Simulation summary

Lu2In3Al3 (Pmm2) was studied in LDA (remark: doubtful: it includes the strain energy of another functional's geometry), where its formation enthalpy equals -0.38 eV atom⁻¹. Within GGA-PBEsol, Sr2ZrSnO6 (I4/m, #87) is found to have a m_e* of 0.51 mₑ. Within PET-OMat-S (machine-learned potential), VHfTa2C2 (Amm2, #38) (at 6 gigapascals) is found to have an average volume per atom of 13.3 Å3/atom. Within GGA-PBEsol, ZrNF (F-43m, #216) is found to have a ρ of 6.029 g/cm3, an a of 5.154 angstrom and an average distance from the Zr site to its 8 nearest neighbors of 2.232 angstrom. Within r²SCAN, Hf3SnO8 (Cmmm, #65) is found to have an average volume per atom of 10.7 Å3/atom. Mg2ZnS3 (P-3m1, #164) was studied in GW (G₀W₀@PBE), where its computed band gap E_g equals 2.74 eV. Within GGA-PBEsol, Cs3RbClI3 (R-3m) (-1% biaxial strain in the (10-10) plane) is found to have a c-axis length of 7.612 angstrom, a ρ of 4.476 g/cm3, a mean NN distance of 3.762 angstrom, a shortest center-to-vertex distance in the Cl coordination polyhedron of 3.762 angstrom, a longest Cl bond length in the first coordination shell of 3.811 angstrom and a strain component in the direction normal to (10-10) of 0.760 %. HfC (P63mc, #186) (biaxially strained by -1.5% in the (0001) plane, cell otherwise fixed) was studied in revPBE, where its computed band gap E_g equals 0.77 eV. Hf3TiO8 (P-4m2, #115) (at 8 gigapascals) was studied in PET-OMat-S (machine-learned potential), where its average volume per atom equals 10.5 Å3/atom. Within PET-OMat-S (machine-learned potential), TaNbCN (P3m1, #156) (remark: without LO-TO splitting) is found to have an ω_max(Γ) of 679 cm-1. wurtzite MgO (P63mc, #186) (+3.6% shear deformation between [1-100] and [0001]) was studied in LDA, where its m_e* equals 0.34 mₑ. Experimentally, unstrained CuSe2O5 (C2/c) has a volume of 13.97 Å³/atom (292 K, diffraction). CuSe2O5 (C2/c) (-0.75% biaxial strain in the (010) plane) was studied in rev-vdW-DF2 (remark: not the ground state), where its average volume per atom equals 13.7 Å3/atom. AuBiS2 (P3m1, #156) was studied in PBE+D3(BJ) (remark: doubtful), where its a equals 4.189 angstrom and its c-axis length equals 6.909 angstrom. Within rev-vdW-DF2, Pb6SnSe7 (I4/mmm, #139) (remark: doubtful: it includes the strain energy of another functional's geometry) is found to have a formation enthalpy of -0.57 eV atom⁻¹. ZrW3TiC5 (R3m, #160) (biaxially strained by +2.4% in the (0001) plane, cell otherwise fixed) was studied in r²SCAN, where its density of states within about 0.2 eV of the Fermi energy equals 0.404 states/eV per atom. MgZn5S6 (Cm) was studied in GGA-PBE, where its a equals 14.36 angstrom, its lattice constant b equals 3.876 angstrom, its c-axis length equals 9.243 angstrom, its ρ equals 3.640 g/cm3, its mean NN distance equals 2.362 angstrom and its β (conventional cell) equals 105.5 deg.